Formula, Space group, System, measured, Theory, Remark, Result
Fe4ErSrO7, No. 5, -, -, PBE+U, -, mean atomic volume 13.8 A^3/atom
orthorhombic perovskite AlScO3, -, ε_biax = -1.2% in the (001) plane, "AlScO3 (Pnma): a = 5.232, b = 7.204, c = 4.937 Å (diffraction, on the paper's own axes); unstrained AlScO3 (perovskite, Pnma): density = 4.28 g/cm³", PBE, -, lattice constant a 5.200 Å; length of lattice vector b 7.211 Å; unit cell dimension c 5.015 Å; mass per unit volume 4.236 g/cm³; mean nearest-neighbour (NN) spacing 1.938 Å; smallest first-neighbour distance of aluminum 1.898 Å
PbS, Fm-3m, on the lattice of PbSe, "unstrained PbS (rocksalt, Fm-3m): smallest direct gap = 0.41 eV (300 K, direct)", HSE06, -, "calculated direct gap Eg,dir 1.208 eV"
InBAs2, No. 160, -, -, PW91, -, mean atomic volume 21.8 A^3/atom
Sn3CdO4, -, two-dimensional crystal, -, PW91, doubtful, ionisation energy 5.12 eV
CdPbO3, R32, -, -, SevenNet-l3i5 (machine-learned potential), -, E_form -0.95 eV/atom
In2Ca2O5, No. 46, -, -, PBE, -, mean atomic volume 14.6 A^3/atom
TaHfSi2O8, No. 12, "-2.25% biaxial strain in (100), no Poisson relaxation", -, PBE+D3(BJ), -, energy relative to the unstrained structure 15.26 meV per atom; direction-averaged in-plane stress σip (positive for tension) -9.177 GPa
GeTi3O8, No. 115, -, -, GLLB-SC, -, calculated bandgap 4.17 eV
BAs, No. 194, ε_biax = -3% in the (0001) plane, -, r2SCAN+rVV10, -, energy relative to the unstrained structure 52.49 meV per atom; direction-averaged in-plane stress σip (positive for tension) -16.36 GPa
beta-Si3N4, No. 176, -, -, non-SCC DFTB (tight binding), -, energy relative to the I-43d phase -18.68 meV per atom
PtGe2, No. 64, -, -, LDA, doubtful: it includes the strain energy of another functional's geometry, E_form -0.33 eV/atom
AlGa3N4, No. 156, -, "AlGa3N4 (alloy, P63mc): band gap = 3.95 eV (film, 106 nm, 300 K, spectroscopic ellipsometry)", HSE06@PBE, -, "calculated direct gap Eg,dir 3.663 eV"
TiZrHf2O8, No. 115, -, -, PBE, -, lattice constant a 3.562 Å; unit cell dimension c 10.47 Å; mass per unit volume 7.802 g/cm³; mean nearest-neighbour (NN) spacing 2.035 Å
rock-salt LaS, Fm-3m, +2% biaxial strain in the (001) plane, -, PET-OMat-S (machine-learned potential), without LO-TO splitting, maximum zone-center phonon frequency (no LO-TO splitting) 257 cm^-1
GaMo4CP2, No. 164, -, -, SevenNet-0 (machine-learned potential), -, bulk modulus 239 GPa
Ga4Fe, No. 229, -, -, PBEsol, doubtful, DOS within ~0.4 eV of EF 0.751 states/eV per atom
GeSi3C3Sn, Pm, at 2.5 GPa, -, r2SCAN, -, DOS within ~0.2 eV of EF 0.073 states/eV per atom
Sc4InN5, Immm, "+3% biaxial strain in the (001) plane, other dimensions held", -, PBEsol, -, energy relative to the unstrained structure 30.00 meV per atom; direction-averaged in-plane stress σip (positive for tension) 13.37 GPa
ZrSSe, -, two-dimensional crystal, -, LDA, -, ionisation energy 5.97 eV
Mn2AuZn, P4/mmm, +2.25% uniaxial strain along [110], -, PBE, not the ground state, lattice constant a 3.224 Å; unit cell dimension c 5.958 Å; mass per unit volume 9.981 g/cm³; mean nearest-neighbour (NN) spacing 2.694 Å; smallest first-neighbour distance of gold 2.751 Å; longest Au bond length in the first coordination shell 3.224 Å
ReSSe, -, two-dimensional crystal, -, PBE, -, lowest zone-center optical phonon frequency (negative if imaginary) 150.6 cm^-1
IrV2ZrSi4, No. 6, -, -, PBEsol, -, DOS within ~0.2 eV of EF 0.580 states/eV per atom
InTe, -, "sheet, +1% biaxial strain in its plane", -, PBE0@PBE, -, calculated bandgap 2.38 eV
Sb4Se3Te3, -, two-dimensional crystal, -, r2SCAN, -, effective mass of electrons 0.13 mₑ
RhNi2Al3, P-3m1, -, -, LDA, -, mean atomic volume 12.0 A^3/atom
BiLiO3, No. 155, -, -, PBEsol, -, mean atomic volume 11.9 A^3/atom
WTaSe3Te, P3m1, -1.2% biaxial strain in the (0001) plane, -, rev-vdW-DF2, -, DOS within ~0.2 eV of EF 0.480 states/eV per atom; energy relative to the unstrained structure 4.244 meV per atom; direction-averaged in-plane stress σip (positive for tension) -2.416 GPa
Rb4TiSe4, P-43m, -, -, PBE, -, calculated bandgap 2.23 eV
In3PAsSb, No. 8, -, -, PBE, -, VRH shear modulus G 24.58 GPa; modulus of elasticity (Hill average) 62.76 GPa; Poisson's ratio (Voigt–Reuss–Hill average) 0.277; empirical Vickers hardness estimate 3.712 GPa; longitudinal sound velocity vl (polycrystalline) 3.922 km/s; polycrystalline transverse sound velocity 2.180 km/s
Ta2SiGe, No. 25, under uniaxial strain of +0.5% in the [010] direction, -, r2SCAN, -, lowest zone-center optical phonon frequency (negative if imaginary) 127.0 cm^-1
CrSiTe3, -, two-dimensional crystal, -, LDA, -, ionisation energy 5.19 eV